tetragonal GaHfTiZn in I-4m2 by MS-B86bl -> formation energy from the elements -0.37 eV atom⁻¹
hcp Zn in P63/mmc by DFT (PBEsol) -> N(E) within ~0.4 eV of EF 0.248 states/eV per atom, Drude ħω_p (rms average over x, y and z) 8.721 eV, bare in-plane plasma frequency ωp,ab 7.990 eV, ωp ∥ c 10.02 eV, orientation-averaged ρλ product 8.895 10⁻¹⁶ Ω m², in-plane ρ0 × λ (⊥ c) 10.23 10⁻¹⁶ Ω m² [lab value: plasma energy = 10 eV, plasma energy = 10.01 eV]
monoclinic AgMgO6Se2 in C2/m, -1.2% uniaxial strain along [100] by r²SCAN-L -> average volume per atom 14.6 A^3/atom
cubic Ag3Pd in Pm-3m by PET-OMat-S (machine-learned potential) -> formation energy from the elements -0.07 eV atom⁻¹
B1 quicklime, at 8 GPa by MACE-MPA-0+D3(BJ) (machine-learned potential) -> average volume per atom 12.9 A^3/atom [lab value: CaO (Fm-3m) at ambient pressure: volume = 13.94 Å³/atom (298 K, diffraction)]
tetragonal IrLaPdTi2 in I4mm by DFT (r2SCAN) -> minimum optical phonon frequency ω_min at the Γ point (imaginary modes negative) 93.96 cm⁻¹
monoclinic BrClIY in C2 by rVV10 -> B0 11 GPa
hexagonal AlC2Ti3 in P6_3/mmc by LDA+SOC -> N(E) within ~0.4 eV of EF 0.334 states/eV per atom
tetragonal CN3Nb2V2 in P4mm by PET-OMAD-S (machine-learned potential) -> minimum optical phonon frequency ω_min at the Γ point (imaginary modes negative) 67.73 cm⁻¹
cubic LaSn2 in Fd-3m by DFT (PBEsol) -> B0 58 GPa
hexagonal AsClTe in P6_3mc by r²SCAN+rVV10 (remark: doubtful: it includes the strain energy of another functional's geometry) -> formation energy from the elements -0.40 eV atom⁻¹
monoclinic Ga2SSe2 in Cm by r²SCAN+D4 -> excess enthalpy over a mechanical mixture of Cm Ga2S3 and Cm Ga2Se3 5.330 meV atom⁻¹
orthorhombic AuLa2Si in Pmmm by hybrid DFT (HSE06) -> speed of sound (shear waves, polycrystal) 1.527 km/s, Debye characteristic temperature from elastic data 172.7 K
rhombohedral Br6CdTi in R-3 by optB88-vdW -> formation energy from the elements -1.32 eV atom⁻¹
ScAg3As2O8 in C2/m, +1% uniaxial strain along [010] by r²SCAN+D3(BJ)-ATM+SOC -> ΔE vs. the undeformed cell 0.509 meV atom⁻¹, uniaxial stress (tension positive) 1.228 GPa
monoclinic CdHg2In3O3Sb3 in Cm by MACE-MPA-0 (machine-learned potential) -> minimum optical phonon frequency ω_min at the Γ point (imaginary modes negative) 25.03 cm⁻¹
rhombohedral LuOPZn in R-3m by DFT (PBEsol) -> formation energy from the elements -1.86 eV atom⁻¹
tetragonal FrHgLiS2 in I-4m2, +1.5% shear strain between [110] and [001] by DFT (r2SCAN) -> static k value 13.3
hexagonal AgAs2Ba2Li in P-6m2 by vdW-DF-cx -> minimum optical phonon frequency ω_min at the Γ point (imaginary modes negative) 60.74 cm⁻¹
Zr2Ti2GeSi in P4mm, +1% biaxial strain in the (001) plane by hybrid DFT (HSE06) -> calculated band gap Eg 0.00 eV
tetragonal AgAuCl4Zn in I-4 by DFT (PBEsol) -> calculated band gap Eg 1.33 eV
orthorhombic zirconium molybdate, +1% uniaxial strain along [010] by DFT (PBEsol) (remark: without LO-TO splitting) -> highest phonon wavenumber at q = 0 (without LO–TO splitting) 998 cm⁻¹
cubic HfNbZn2 in Fm-3m by WC -> N(E) within ~0.2 eV of EF 1.045 states/eV per atom, average Fermi velocity 2.472 10⁵ m/s
P in R-3m, at 6 GPa by HSE06+D3 -> minimum optical phonon frequency ω_min at the Γ point (imaginary modes negative) 65.16 cm⁻¹